Computed values

KLaCrO4 [Cmmm], spins ferromagnetic; PBE; net magnetic moment: 0.29 μB/atom
ordered Hf0.5Ti0.5O2 [P21212], +3% shear strain between [100] and [010]; PBEsol (remark: without LO-TO splitting); highest zone-center phonon frequency: 792 cm-1
ordered Ga0.75Al0.25As [Amm2], -3% uniaxial strain along [001]; PET-OMat-S+D3(BJ) (machine-learned potential); energy relative to the unstrained cell: 4.292 meV/atom; uniaxial stress, positive in tension: -1.919 GPa
ordered Mg0.5Cd0.5Se [P3m1]; LDA (remark: doubtful); static dielectric constant: 8.6
Sr2ZrTiO6 [Pmm2]; SevenNet-l3i5+D3(BJ) (machine-learned potential); formation energy: -3.24 eV/atom
Na2TaNbO6 [R3]; r2SCAN; volume: 12.8 Å³/atom
In5GaAsBi5 [Pmm2]; PET-OMat-S (machine-learned potential) (remark: doubtful: it includes the strain energy of another functional's geometry); formation energy: 0.06 eV/atom
tetragonal Mo2B [I4/mcm], +2% biaxial strain in the (001) plane; PBEsol; density of states within about 0.2 eV of the Fermi level: 0.761 states/eV per atom; energy relative to the unstrained cell: 14.96 meV/atom; mean in-plane stress, positive in tension: 9.810 GPa
PtFeNi6 [Fm-3m], -1.5% biaxial strain in the (001) plane; EAM (force field); volume: 11.0 Å³/atom
vacancy-ordered double perovskite cesium hafnium iodide; PBE; mean electronic relative permittivity: 3.808; long-wavelength refractive index (mean over directions): 1.951; birefringence (extraordinary less ordinary index): 0.000
Ag2NiVF7 [Imma]; PBE+U; lattice constant a: 7.455 Å; lattice constant b: 10.51 Å; lattice constant c: 7.866 Å
2H-silicon; PBE; density: 2.282 g/cm³; mean distance to the nearest neighbour: 2.363 Å; lattice constant a: 3.851 Å; lattice constant c: 6.364 Å; shortest distance from Si to another atom: 2.363 Å; vs experimental value: a = 3.8, c = 6.28 Å (δ-Si, α-La type, decompressed from β-Si); Si (cubic, Fd-3m): density = 2.33 g/cm³ (298 K)
Ti [P6/mmm]; MACE-MPA-0 (machine-learned potential) (remark: without LO-TO splitting); highest zone-center phonon frequency: 180 cm-1
Zn2CrMnF10 [P21/c]; PBE+U; lattice constant a: 7.773 Å; lattice constant b: 6.146 Å; lattice constant c: 8.572 Å; β of the conventional cell: 116.3 °
D022 TaAl3 [I4/mmm], -1% uniaxial strain along [110]; PBEsol; lattice constant a: 3.812 Å; lattice constant c: 8.518 Å; density: 7.029 g/cm³; mean distance to the nearest neighbour: 2.680 Å; shortest distance from Al to its first shell of neighbours: 2.680 Å; longest distance from Al to its first shell of neighbours: 2.858 Å; vs experimental value: unstrained TaAl3 (DO22, I4/mmm): a = 3.84, c = 8.56 Å; unstrained TaAl3 (I4/mmm): density = 7.02 g/cm³ (given as specific gravity)
Hf2SnSe4Te2 [P3m1]; rev-vdW-DF2; formation energy: -0.83 eV/atom
RbMgBO3 [P63/mmc]; PBEsol; static dielectric constant: 9.3
PbRu3O8 [C2/m], -3% uniaxial strain along [001], other dimensions held; PBEsol; density of states within about 0.4 eV of the Fermi level: 0.566 states/eV per atom; energy relative to the unstrained cell: 9.012 meV/atom; uniaxial stress, positive in tension: -8.146 GPa
ordered In0.625Ga0.375 [Pmmm]; PBE (remark: doubtful: it includes the strain energy of another functional's geometry); formation energy: 0.04 eV/atom
gold (Au); LDA; density of states within about 0.2 eV of the Fermi level: 0.292 states/eV per atom; mean Fermi velocity: 13.13 10⁵ m/s
Mg4GeSiO8 [P3m1]; LDA; mean electron effective mass: 0.42 m_e
zinc germanium nitride (ZnGeN2) [R3m]; LDA; lattice constant a: 3.157 Å; lattice constant c: 15.60 Å; density: 6.142 g/cm³; mean distance to the nearest neighbour: 1.859 Å
wurtzite AlN [P63mc], +0.75% biaxial strain in the (0001) plane; r2SCAN; energy relative to the unstrained cell: 1.756 meV/atom; mean in-plane stress, positive in tension: 3.558 GPa
ordered Si0.5Ge0.5 [P63/mmc]; r²SCAN+rVV10; density of states at the Fermi level: 0.329 states/eV per atom; mean Fermi velocity: 11.89 10⁵ m/s
Zn5HgS6 [P3m1]; Stillinger-Weber (force field); elastic constant C44: 21.01 GPa
TiAsCl [P3m1], -0.5% biaxial strain in the (0001) plane; PET-OMAD-S+D3(BJ) (machine-learned potential); volume: 18.3 Å³/atom
Rh5Co2Zn5C3 [Pmma]; PBE; volume: 11.9 Å³/atom
AuCuSn2 [P-3m1], -1.5% uniaxial strain along [1-100]; PBEsol; mean transverse strain: 0.617 %
Al5GaP6 [P31m], +1.6% biaxial strain in the (0001) plane; r²SCAN+D3(BJ)-ATM; energy relative to the unstrained cell: 6.633 meV/atom; mean in-plane stress, positive in tension: 3.192 GPa
sillimanite (Al2SiO5); SevenNet-0 (machine-learned potential); volume: 10.7 Å³/atom; vs experimental value: volume = 10.35 Å³/atom (diffraction)
ordered Zr0.5Ti0.5H [Pmmm]; PBEsol; lowest optical phonon at the zone centre (negative if imaginary): 165.4 cm⁻¹
rock-salt barium sulfide [Fm-3m]; PBE (remark: without LO-TO splitting); highest zone-center phonon frequency: 136 cm-1; vs experimental value: highest zone-centre phonon = 150 cm⁻¹ (infrared reflection TO mode)